Computed values

PBEsol gives ScRh (R-3m) a unit cell dimension a of 4.506 Å, a c-axis length of 5.526 Å, a density of 7.582 g cm⁻³, an average nearest-neighbor distance ⟨d$_{NN}$⟩ of 2.760 Å and an average distance between Rh and its 8 nearest neighbours of 2.760 Å.
PBEsol predicts that AlB2-type VB2 (P6/mmm) (-0.75% uniaxial strain along [11-20]) has a unit cell dimension a of 2.978 Å, a c-axis length of 2.993 Å, a density of 5.266 g cm⁻³, an average nearest-neighbor distance ⟨d$_{NN}$⟩ of 1.900 Å, a min. V–1NN distance of 2.273 Å and a maximum distance from V to its first-shell neighbors of 2.283 Å. Experiment gives unstrained VB2 (P6/mmm) a = 2.997, c = 3.056 Å (powder, 300 K, X-ray diffraction) and a density of 5.05 g/cm³.
PBEsol predicts that beta-WB (Cmcm) has a unit cell dimension a of 3.152 Å, a b-axis lattice constant of 8.444 Å, a c-axis length of 3.085 Å, a density of 15.75 g cm⁻³ and an average nearest-neighbor distance ⟨d$_{NN}$⟩ of 2.086 Å. In experiments on it, a = 3.135, b = 8.454, c = 3.066 Å (on the paper's own axes) and the density is 16 g/cm³ (β).
PBEsol gives NiB (Cmcm) (-0.8% isotropic strain within the (100) plane) a unit cell dimension a of 2.923 Å, a b-axis lattice constant of 7.244 Å, a c-axis length of 2.944 Å, a density of 7.407 g cm⁻³, an average nearest-neighbor distance ⟨d$_{NN}$⟩ of 1.919 Å and a min. B–1NN distance of 1.775 Å. Measurements on NiB (Cmcm) find a = 2.925, b = 7.396, c = 2.966 Å (diffraction, on the paper's own axes). Measurements on unstrained NiB (CrB type, Cmcm) find a density of 7.13 g/cm³.
PBEsol predicts that rhombohedral Sb (R$\bar{3}$m) (P = 2 GPa) has a unit cell dimension a of 4.284 Å, a c-axis length of 10.83 Å, a density of 7.049 g cm⁻³, an average nearest-neighbor distance ⟨d$_{NN}$⟩ of 2.910 Å, a min. Sb–1NN distance of 2.910 Å and a maximum distance from Sb to its first-shell neighbors of 2.910 Å. In experiments on Sb (R-3m) at ambient pressure, a = 4.308, c = 11.274 Å (diffraction). In experiments on Sb (hexagonal, R-3m) at ambient pressure, the density is 6.69 g/cm³ (293 K).
PBEsol gives HfTaNb$_2$C$_4$ (I$\bar{4}$m2) a unit cell dimension a of 4.486 Å, a c-axis length of 8.952 Å, a density of 10.94 g cm⁻³ and an average nearest-neighbor distance ⟨d$_{NN}$⟩ of 2.231 Å.
PBEsol predicts that Nb (Im$\bar{3}$m) has a unit cell dimension a of 3.270 Å, a density of 8.824 g cm⁻³, an average nearest-neighbor distance ⟨d$_{NN}$⟩ of 2.832 Å, a min. Nb–1NN distance of 2.832 Å and a maximum distance from Nb to its first-shell neighbors of 2.832 Å. In the lab, Nb (Im-3m) shows a = 3.299 Å (298 K) and a density of 8.6 g/cm³ (bcc, 293 K).
PBEsol gives LiMgPtSn (F-43m) a unit cell dimension a of 6.415 Å, a density of 8.683 g cm⁻³ and an average nearest-neighbor distance ⟨d$_{NN}$⟩ of 2.778 Å. In experiments on it, a = 6.397 Å (diffraction).